DFT results

| Formula | Symmetry | System | measured | Theory | Remark | Mean electron mass [electron masses] |
|---|---|---|---|---|---|---|
| O5 W1 Zr1 | I4mm | - | - | PBEsol | doubtful | 0.40 |
| ordered Na2MgSe0.5S1.5 | P1 | - | - | LAK | - | 0.31 |
| β-quartz SiO2 | - | +1.5% biaxial strain parallel to (0001) | SiO2 (amorphous): electron mass 0.5 m_e (film, tunnelling effective mass, thermally grown thin oxide, Fowler-Nordheim tunnelling) | PBE | - | 0.52 |
| Al6 Ga1 P7 | Cm | (010) plane strained biaxially by -3%, remaining dimensions unchanged | - | r²SCAN | - | 0.32 |
| ordered PbHf0.5Ti0.5O3 | Pmm2 | - | - | PBEsol | doubtful | 1.02 |
| ordered MoS0.5Se1.5 | P3m1 | +4.5% [1-100]/[11-20] shear strain | - | PBE+D3(BJ) | doubtful | 0.57 |
| Hf2 O6 Sn1 | P-3m1 | - | - | r²SCAN | - | 0.63 |
| C6 Si5 Sn1 | Cm | - | - | GLLB-SC | - | 0.31 |
| As1 Bi1 Cs2 O4 | C2 | - | - | PBEsol | doubtful | 0.83 |
| KLaSn2O6 | P4/mmm | -2% uniaxial strain along [001] | - | PBE+D3(BJ) | - | 0.22 |
| zinc-blende ZnO | - | - | ZnO (P63mc): electron mass 0.24 mₑ | PBE+D4+U | - | 0.20 |
| Cl6 Cs2 La1 Na1 | P4/mmm | pressurized to 8 GPa | - | r²SCAN | - | 1.10 |
| Ag1 Br2 K1 | P-3m1 | - | - | PBEsol | - | 0.29 |
| ordered W0.5Mo0.5SSe | P3m1 | pressurized to 1.5 GPa | - | WC | - | 0.50 |
| Al2 Mg3 N4 | C2/c | (100) plane strained biaxially by +3%, remaining dimensions unchanged | - | PBE | - | 0.24 |
| ordered AlP0.5Sb0.5 | R3m | - | - | PBE | - | 0.15 |